First-principles data

Hf2Ti2N3 (space group Imm2); HSE06 hybrid DFT; calculated electronic band gap: 0.00 eV
orthorhombic IrGe (space group Pnma, orthorhombic); rev-vdW-DF2; calculated electronic band gap: 0.00 eV [experiment: band gap = 0 eV (B13, MnP type, a metal, no gap)]
orthorhombic PtCd2 (space group Cmcm, orthorhombic), on the lattice of PtAg2; r2SCAN meta-GGA; calculated electronic band gap: 0.00 eV
monoclinic silicon phosphide (space group C2/m, monoclinic), +1.5% uniaxial strain along [010]; LC-ωPBE; calculated electronic band gap: 5.80 eV [experiment: unstrained SiP (Cmc21): band gap = 1.71 eV]
cubic MnIn4 (space group Im-3m, cubic); DFT-LDA; calculated electronic band gap: 0.00 eV
monoclinic Al4S4TeSe (space group Cm, monoclinic); HISS; calculated electronic band gap: 1.87 eV
monoclinic KLa2RuO6 (space group C2/m, monoclinic); GGA-PBEsol (remark: not the ground state); calculated electronic band gap: 0.46 eV
orthorhombic Sc2TiS4 (space group Cmmm, orthorhombic), on the lattice of Sc2HfS4; GGA-PBEsol; calculated electronic band gap: 0.00 eV
orthorhombic Mg2HgZnTe2S2 (space group Fmm2, orthorhombic); M06-2X; calculated electronic band gap: 3.92 eV
rhombohedral SnGe5C2 (space group R3m, rhombohedral), +1.5% biaxial strain in the (0001) plane; GGA-PBEsol; calculated electronic band gap: 0.00 eV
SrMoIr (space group P4/nmm); HSE06 hybrid DFT; calculated electronic band gap: 0.00 eV
cubic magnesium hexafluorosilicate (space group Fm-3m, cubic); r2SCAN+D4; calculated electronic band gap: 8.60 eV